DFT results

r2SCAN meta-GGA run on Cu2CsBr3 (No. 63) finished: cell volume per atom = 29 A^3/atom [experiment: volume 29.52 Å³/atom (diffraction)]
r2SCAN meta-GGA run on Al4In2NP5 (No. 8), uniaxially strained by -0.75% along [100] finished: cell volume per atom = 20 A^3/atom
DFT (PBEsol) run on PdPtTa6 (No. 123) finished: cell volume per atom = 17 A^3/atom
DFT (PBEsol) run on vacancy-ordered double perovskite Rb2SnBr6 (Fm-3m), +3% biaxial strain in the (110) plane finished: cell volume per atom = 35 A^3/atom